formula; symmetry; system; functional; result; experimental value
ZrMnGe2; Pbam; double counting: fixed, kelvin: 600; r2SCAN+DMFT at 600 K with a fixed double counting, paramagnetic; "paramagnet's gap by DMFT 0.0 eV; paramagnet's largest lasting local moment along one axis by DMFT 1.67 μB; largest instantaneous local moment along one axis by DMFT 2.53 μB"; -
CrIrO4; #65; double counting: following, kelvin: 1000; r2SCAN+DMFT at 1000 K, paramagnetic; "paramagnet's gap by DMFT 0.0 eV; paramagnet's largest lasting local moment along one axis by DMFT 2.64 μB; largest instantaneous local moment along one axis by DMFT 2.90 μB"; -
Cu3Au-type MnNi3; -; double counting: fixed, kelvin: 1000; r2SCAN+DMFT at 1000 K with a fixed double counting, paramagnetic; "paramagnet's gap by DMFT 0.0 eV; paramagnet's largest lasting local moment along one axis by DMFT 3.33 μB; largest instantaneous local moment along one axis by DMFT 3.54 μB"; MnNi3 (ordered fcc, Pm-3m): band gap = 0 eV (metallic, no gap)
V5Mn6Ga; #71; double counting: fixed, kelvin: 600; r2SCAN+DMFT at 600 K with a fixed double counting, paramagnetic; "paramagnet's gap by DMFT 0.0 eV; paramagnet's largest lasting local moment along one axis by DMFT 0.49 μB; largest instantaneous local moment along one axis by DMFT 1.99 μB"; -
Fe3CoAl4; #123; double counting: fixed, kelvin: 600; r2SCAN+DMFT at 600 K with a fixed double counting, paramagnetic; "paramagnet's gap by DMFT 0.0 eV; paramagnet's largest lasting local moment along one axis by DMFT 1.10 μB"; -
Mn4Ta2O9; P-3c1; double counting: following, kelvin: 600; PBEsol+DMFT at 600 K, paramagnetic; "paramagnet's gap by DMFT 3.3 eV; paramagnet's largest lasting local moment along one axis by DMFT 4.84 μB; largest instantaneous local moment along one axis by DMFT 4.85 μB"; Mn4Ta2O9 (P-3c1): band gap = 3.5 eV (powder, UV-vis diffuse reflectance)
MnNiAs; F-43m; double counting: fixed, kelvin: 600; r2SCAN+DMFT at 600 K with a fixed double counting, paramagnetic; "paramagnet's gap by DMFT 0.0 eV; paramagnet's largest lasting local moment along one axis by DMFT 3.71 μB; largest instantaneous local moment along one axis by DMFT 3.85 μB"; -
MnCo2; #164; double counting: fixed, kelvin: 600; r2SCAN+DMFT at 600 K with a fixed double counting, paramagnetic; "paramagnet's gap by DMFT 0.0 eV; largest instantaneous local moment along one axis by DMFT 3.27 μB"; -
ScCoGe2; #55; double counting: fixed, kelvin: 600; r2SCAN+DMFT at 600 K with a fixed double counting, paramagnetic; "paramagnet's gap by DMFT 0.0 eV; mass enhancement by DMFT 1.28; electronic heat capacity coefficient γ by DMFT, per formula unit 6.0 mJ/(mol K²); paramagnet's largest lasting local moment along one axis by DMFT 0.21 μB; largest instantaneous local moment along one axis by DMFT 1.40 μB"; -
Co3Pt5; Cmmm; double counting: fixed, kelvin: 600; r2SCAN+DMFT at 600 K with a fixed double counting, paramagnetic; paramagnet's gap by DMFT 0.0 eV; -
Mn3O4; I41/amd; double counting: following, kelvin: 600; r2SCAN+DMFT at 600 K, paramagnetic; "paramagnet's gap by DMFT 2.4 eV; paramagnet's largest lasting local moment along one axis by DMFT 4.80 μB; largest instantaneous local moment along one axis by DMFT 4.82 μB"; -
Mn4FeSi3; #162; double counting: fixed, kelvin: 600; r2SCAN+DMFT at 600 K with a fixed double counting, paramagnetic; "paramagnet's gap by DMFT 0.0 eV; paramagnet's largest lasting local moment along one axis by DMFT 1.41 μB; largest instantaneous local moment along one axis by DMFT 2.39 μB"; -